- chalcopyrite cadmium tin arsenide, uniaxial [110] strain of +1%: LDA frequency of the lowest Γ-point optical mode (negative values denote imaginary frequencies) 44.07 cm⁻¹
- SnSbAs<sub>2</sub> [Cm, No. 8]: LDA ΔH<sub>f</sub> -0.03 eV atom⁻¹
- Bi<sub>3</sub>AsS<sub>2</sub>Se<sub>4</sub> [Cm, No. 8]: HSE06+D3(BJ) mean atomic volume 25.2 Å³ per atom
- HfThBr₈ [I4̄m2, #119]: r2SCAN effective mass of electrons 1.48 mₑ
- Zn<sub>5</sub>Se<sub>4</sub>Te [R3m, No. 160]: vdW-DF-cx ΔH<sub>f</sub> -0.54 eV atom⁻¹
- Ni<sub>5</sub>Al<sub>3</sub> [Cmmm, No. 65], (100) biaxial strain, ε = +1%: r2SCAN longest Ni–X distance (X = first-shell neighbor) 2.899 Å, strain component in the direction normal to (100) -1.408 %
- CaBiN [Pmmn, No. 59]: LDA (remark: doubtful: it includes the strain energy of another functional's geometry) ΔH<sub>f</sub> -0.65 eV atom⁻¹
- Ca<sub>2</sub>CoO<sub>3</sub> [Immm, No. 71]: PBEsol (remark: without LO-TO splitting) maximum zone-center phonon frequency (no LO-TO splitting) 767 cm⁻¹
- Cu2InAlSe4 [I-4]: SevenNet-l3i5+D3(BJ) (machine-learned potential) mean atomic volume 22.8 Å³ per atom
- NaK2I3 [I4/mmm]: LDA frequency of the lowest Γ-point optical mode (negative values denote imaginary frequencies) 22.79 cm⁻¹
- MgZnTe<sub>2</sub> [Pmn2<sub>1</sub>, No. 31]: r2SCAN ρ 4.598 g/cc, mean nearest-neighbour distance 2.688 Å, cell parameter a 4.423 Å, length of lattice vector b 7.759 Å, length of lattice vector c 7.258 Å, average nearest-neighbor distance around Zn (CN = 4) 2.672 Å
- K<sub>3</sub>NbO<sub>4</sub> [Imm2, No. 44]: PBEsol frequency of the lowest Γ-point optical mode (negative values denote imaginary frequencies) -94.05 cm⁻¹, ⟨ε<sub>∞</sub>⟩ 2.530, long-wavelength index of refraction (isotropic average) 1.591
- pyrite-type lead dioxide: MACE-MPA-0 (machine-learned potential) (remark: without LO-TO splitting) maximum zone-center phonon frequency (no LO-TO splitting) 511 cm⁻¹ [measured: PbO2 (P42/mnm): highest zone-centre phonon 653 cm⁻¹ (Raman)]
- Ga<sub>2</sub>Al<sub>2</sub>BAs<sub>5</sub> [R3m, No. 160]: PET-OMAD-S (machine-learned potential) frequency of the lowest Γ-point optical mode (negative values denote imaginary frequencies) 42.82 cm⁻¹
- rutile SnO2 [P42/mnm], +1.2% biaxial strain in the (110) plane: PBEsol strain energy per atom 5.383 meV atom⁻¹, average in-plane stress (σ<sub>xx</sub> + σ<sub>yy</sub>)/2 (tensile > 0) 5.748 GPa
- MgZnO<sub>2</sub> [I4<sub>1</sub>/amd, No. 141]: WC theoretical electronic band gap 1.90 eV [measured: Mg0.5Zn0.5O (alloy): band gap 4.5 eV (film)]
- alpha-ThSi2-type lanthanum digermanide [I4<sub>1</sub>/amd, No. 141], uniaxially strained by +1.5% along [001], zero transverse strain: LDA+SOC (remark: doubtful) density of states N(E) averaged over approximately E<sub>F</sub> ± 0.2 eV 0.387 states/eV per atom
- CaSnCl4 [C2/m], on the lattice of CaSnBr4: r2SCAN+rVV10 frequency of the lowest Γ-point optical mode (negative values denote imaginary frequencies) -38.26 cm⁻¹
- ZrWCoSi2 [I-4m2], +3% biaxial strain in the (110) plane: AM05 mean atomic volume 15.4 Å³ per atom
- SnCdSeTe [Pmn2<sub>1</sub>, No. 31], in the unit cell of SnGeSeTe: rVV10 (remark: without LO-TO splitting) maximum zone-center phonon frequency (no LO-TO splitting) 185 cm⁻¹
- Ti4TaV3C4 [R3m]: r2SCAN ΔH<sub>f</sub> -0.63 eV atom⁻¹
- B<sub>3</sub>Al<sub>4</sub>P<sub>3</sub>As<sub>4</sub> [R3m, No. 160]: PET-OMAD-S (machine-learned potential) mean atomic volume 17.8 Å³ per atom
- Ti<sub>2</sub>VSi<sub>2</sub>Ge [Cmmm, No. 65]: PET-MAD-S 1.6 (machine-learned potential) mean atomic volume 14.4 Å³ per atom
- AuSn<sub>2</sub>Sb [R-3m, No. 166]: HSE06 density of states N(E) averaged over approximately E<sub>F</sub> ± 0.2 eV 0.394 states/eV per atom, average electron speed at the Fermi level 10.98 10⁵ m/s